Simulation summary

* FeGe2 (I4/mcm, #140), +4.5% shear, axes [110] and [001]: GGA-PBEsol density of states within about 0.2 eV of the Fermi level 0.482 states/eV per atom, spin polarisation near the Fermi level -26.16 %, largest spin moment on one atom 1.176 μB, energy relative to the unstrained cell 5.446 meV/atom, shear stress 2.869 GPa [experimental value: unstrained FeGe2 (tetragonal Al2Cu type, I4/mcm): ordered moment = 1.2 μB (for Fe)]
* Sn2TiS2Se4 (P-3m1, #164): DFT-LDA (remark: doubtful: the gap is so narrow that the bands may be crossed or inverted) calculated band gap 0.1 eV
* Sc3Fe2Cu6Ni (R-3m, #166): PET-OMat-S (machine-learned potential) bulk modulus 116 GPa
* MgTi2B6 (P6/mmm, #191): PET-MAD-S 1.6 (machine-learned potential) elastic constant C44 183.0 GPa, Poisson's ratio (Hill average) 0.082, longitudinal speed of sound in a polycrystal 10.42 km/s, transverse speed of sound in a polycrystal 7.034 km/s, elastic Debye temperature 1112 K
* Ba4Zr3S10 (I4/mmm, #139), uniaxial [110] strain of +3%, laterally clamped: r2SCAN+SOC energy relative to the unstrained cell 8.144 meV/atom, uniaxial stress, positive in tension 3.180 GPa
* CoNiRhSe4 (Cm, #8): r²SCAN (remark: doubtful: the cells may be in different spin or electronic states, so their differences needn't come from the stated change) density 7.467 g/cm³, mean distance to the nearest neighbour 2.406 Å, mean distance from the Ni site to its 9 nearest neighbours 2.706 Å
* Ba2CaSeO6 (Fm-3m, #225): PBEsol+D3(BJ) formation energy -2.4 eV/atom
* CaTiCl5 (C2/c): r2SCAN+D3(BJ) volume 26 Å³/atom
* TaFeGa5 (P4/mmm, #123), -1.5% (001) biaxial strain: r²SCAN strain normal to the (001) plane 1.508 %
* AlB2-type CrB2, -1% (0001) biaxial strain: AM05 magnetic moment 0.0 μB/atom
* CS2 (Cmce), at 1 GPa: HSE06+D3 calculated band gap 3.9 eV
* Ir7Sb (Fm-3m), on the lattice of Pt7Sb: rSCAN density of states within about 0.2 eV of the Fermi level 0.814 states/eV per atom
* Pd3In2Sn3 (R-3m, #166), at p = 20 GPa: GGA-PBEsol density of states within about 0.2 eV of the Fermi level 0.355 states/eV per atom
* Pt4SSe6Te (P3m1): DFT-LDA density of states within about 0.4 eV of the Fermi level 0.294 states/eV per atom
* K2SnSeTe (P21/m, #11), +0.75% [010] uniaxial strain: r²SCAN energy relative to the unstrained cell 0.217 meV/atom, uniaxial stress, positive in tension 0.254 GPa
* NaLi2Rh3S6 (R-3, #148): GLLB-SC (remark: doubtful) electron effective mass 0.62 m_e